compound & space group & system & theory & remark & result & observed \\
\hline
SrPbZrTiO6 & Pmm2 & - & DFT-PBE & - & atomic volume 13.8 A^3/atom & - \\
SnGePCl & Pmn2$_1$, #31 & ultrathin sheet, 1-layer slab & HSE06@PBE & - & E$_{vac}$ − E$_{VBM}$ 5.81 eV & - \\
PdAu & - & (11-20)-oriented film, ≈7-Å-thick layer, film plane {110} in the underlying cubic frame, outermost Pd exchanged for Pt & DFT-PBEsol & - & E$_{vac}$ − E$_F$ 5.17 eV & - \\
PtPdSi$_2$ & Pmc2$_1$, #26 & $\mathrm{Sn_{Si}}$ defect (next to 2 Pd, 4 Pt and 2 Si), with 12.5% tin and +2.4% equibiaxial strain parallel to (010) in the ordered crystal's frame & DFT-PBE & - & lattice constant a 3.642 angstrom; lattice parameter b 6.100 angstrom; c-axis lattice parameter 5.759 angstrom; average distance from the impurity site to the 8 nearest atoms 2.777 angstrom; ΔV$_{atom}$/V$_{atom}$ 2.632 % & - \\
anatase titanium dioxide & - & $\mathrm{O_{i}}^{0}$ defect, 30 atoms/cell & HSEsol & - & calculated widest gap in the density of states around E$_F$ 3.864 eV; calculated energy of the lowest unoccupied state relative to the highest occupied state 3.864 eV & undoped TiO2 (anatase, I41/amd): band gap 3.2 eV \\
In$_4$Al$_4$As$_3$PBi$_4$ & Imm2, #44 & - & DFT-PBEsol & - & density ρ 5.858 g/cm3; average nearest-neighbor distance ⟨d$_{NN}$⟩ 2.583 angstrom; lattice constant a 8.623 angstrom; lattice parameter b 8.782 angstrom; c-axis lattice parameter 12.42 angstrom; mean interatomic distance between arsenic and its 4 nearest neighbouring atoms 2.596 angstrom & - \\
D03 triiron aluminide & - & - & DFT (LDA) & - & density of electronic states g(E) within roughly 0.2 eV on either side of the Fermi level 0.977 states/eV per atom; average band velocity magnitude at E$_F$ 2.242 10⁵ m/s; spin polarisation in the vicinity of the Fermi level -32.86 %; maximum local spin moment 2.289 μB & ordered moment 1.46 μB (D03, for Fe, Fe1 site) \\
Ga4P3As & P-4m2 & neutral P vacancy (site 2 of 2), 32-atom cell, from the pure elements & PW91 & doubtful: it includes the strain energy of another functional's geometry & defect formation enthalpy ΔH$_f$ 3.23 eV & - \\
B2Te5 & I4/m & (100) surface, 8.0 Å film & PBE+D3(BJ) & doubtful: it includes the strain energy of another functional's geometry & surface energy per unit area 0.40 J m⁻² & - \\
In3P2As & P3m1 & neutral In vacancy (next to 3 As and 1 P), 24-atom cell, from the pure elements & RPBE & doubtful: it includes the strain energy of another functional's geometry & defect formation enthalpy ΔH$_f$ 2.09 eV & - \\
L1₀-ordered AuAg & - & - & DFT-PBE & - & lattice constant a 2.945 angstrom; c-axis lattice parameter 4.110 angstrom; density ρ 14.20 g/cm3; average nearest-neighbor distance ⟨d$_{NN}$⟩ 2.926 angstrom; smallest interatomic separation 2.926 angstrom & - \\
boron arsenide (BAs) & P6$_3$/mmc, #194 & ultrathin sheet, 3 layers thick & hybrid DFT (HSE06) & - & calculated energy band gap 0.40 eV & bulk BAs (cubic (zinc blende), F-43m): band gap 1.82 eV (single crystal, 300 K, UV-visible absorption) \\
Ru$_2$PtNi & C2/m, #12 & (010) surface plane, 6.7 Å thin film & r2SCAN+rVV10 & doubtful: it includes the strain energy of another functional's geometry & surface energy per unit area 2.98 J m⁻² & - \\
alpha-NaFeO2-type potassium bismuth sulfide & - & - & HSE06@PBE & - & calculated energy band gap 2.10 eV & band gap 1.55 eV (powder, diffuse reflectance) \\
K$_2$CaC$_2$O$_6$ & R-3m, #166 & $\mathrm{Al_{C}}$ defect, with 12.5% aluminum & DFT (LDA) & doubtful: the moment doesn't fit the electron count, so bands are partly filled on this k-mesh & calculated widest gap in the density of states around E$_F$ 3.914 eV; calculated energy of the lowest unoccupied state relative to the highest occupied state 0.000 eV & - \\
Ge3CSi12 & I-4m2 & - & PET-MAD-S 1.6 (machine-learned potential) & - & formation energy 0.12 eV atom⁻¹ & - \\
TiTaNbC3 & I4mm & neutral C vacancy (next to 1 Nb, 1 Ta and 4 Ti), 30-atom cell, from the pure elements & DFT (LDA) & - & defect formation enthalpy ΔH$_f$ 0.64 eV & - \\
K$_2$AgBi & Cmcm, #63 & $\mathrm{V_{Bi}}^{0}$ defect, supercell size: 32 atoms, reference: pure elements & PBE+D3(BJ) & doubtful: it includes the strain energy of another functional's geometry & defect formation enthalpy ΔH$_f$ 2.59 eV & - \\
NaAu & Pm-3m & - & DFT (r2SCAN) & - & calculated energy band gap 0.00 eV & - \\
Bi2Sb2SeTe5 & Pm & sheet, 1 layer & PBE+D3(BJ) & - & average nearest-neighbor distance ⟨d$_{NN}$⟩ 2.960 angstrom; vertical distance between the top and bottom atoms 7.572 angstrom; lattice constant a 4.260 angstrom; lattice parameter b 7.372 angstrom & - \\
Bi$_2$Sb$_2$SeS$_5$ & - & ultrathin sheet & r2SCAN+D3(BJ) & doubtful & E$_{vac}$ − E$_{CBM}$ 5.22 eV & - \\
NaLiO$_8$Cl$_2$ & Amm2, #38 & - & SevenNet-0 (machine-learned potential) & - & highest Gamma-point phonon wavenumber of the calculated cell 1068 cm⁻¹ & - \\
TiHfCN & R3m, #160 & $\mathrm{Mo_{Hf}}$ defect, 1 of 7 replaced & PET-MAD-S 1.6 (machine-learned potential) & - & substitutional energy 2.45 eV & - \\
Si$_7$C & Amm2, #38 & - & DFT (r2SCAN) & - & lattice constant a 3.646 angstrom; lattice parameter b 7.355 angstrom; c-axis lattice parameter 10.39 angstrom & - \\
SnPbSSe & P3m1, #156 & (11-20) surface plane, 8.1 Å thin film & HSE03 & doubtful: the cells may differ in a second way, such as a distortion that only some of them made, so their differences needn't come from the stated change & E$_{vac}$ − E$_{CBM}$ 3.68 eV & - \\
palladium disulfide (PdS$_2$) & Pbca, #61 & - & DFT-PBE & doubtful: it includes the strain energy of another functional's geometry & formation energy -0.26 eV atom⁻¹ & formation enthalpy -19.4 kcal/mol (298 K) \\
palladium (Pd) & - & (110) surface plane, 21.9 Å thin film & DFT (LDA) & - & density of electronic states g(E) within roughly 0.2 eV on either side of the Fermi level 2.161 states/eV per atom & - \\
Ti$_4$AlSi$_3$ & I4/mmm, #139 & $\mathrm{As_{Si}}$ defect (next to 4 Si and 8 Ti), with 16.7% arsenic & DFT-PBEsol & - & density of electronic states g(E) within roughly 0.4 eV on either side of the Fermi level 0.629 states/eV per atom & - \\
ordered Hf$_{0.5}$Zr$_{0.5}$Si & Pmc2$_1$, #26 & (010) surface plane, 5.3 Å thin film & DFT-PBE & - & density of electronic states g(E) within roughly 0.2 eV on either side of the Fermi level 1.048 states/eV per atom & - \\
SnPtS$_4$ & P2/m, #10 & ultrathin sheet, 3 layers thick & PBE+D3(BJ) & - & electron effective mass 0.65 mₑ & - \\
Mg$_3$AsSb & Pm, #6 & - & DFT-PBEsol & - & lattice constant a 4.367 angstrom; lattice parameter b 4.610 angstrom; c-axis lattice parameter 6.514 angstrom & - \\
Zn8Se2Te3S3 & Pm & - & Stillinger-Weber (force field) & - & Voigt–Reuss–Hill shear modulus 34.05 GPa; Young's modulus (Voigt–Reuss–Hill average) 90.01 GPa; highest Gamma-point phonon wavenumber of the calculated cell 427.6 cm⁻¹; alloy formation enthalpy from the R3m parent compounds Zn$_4$SeTe$_3$ and Zn$_4$SeS$_3$ 25.01 meV per atom; isotropic Poisson ratio (VRH) 0.322; longitudinal sound velocity v$_l$ (polycrystalline) 5.072 km s⁻¹ & - \\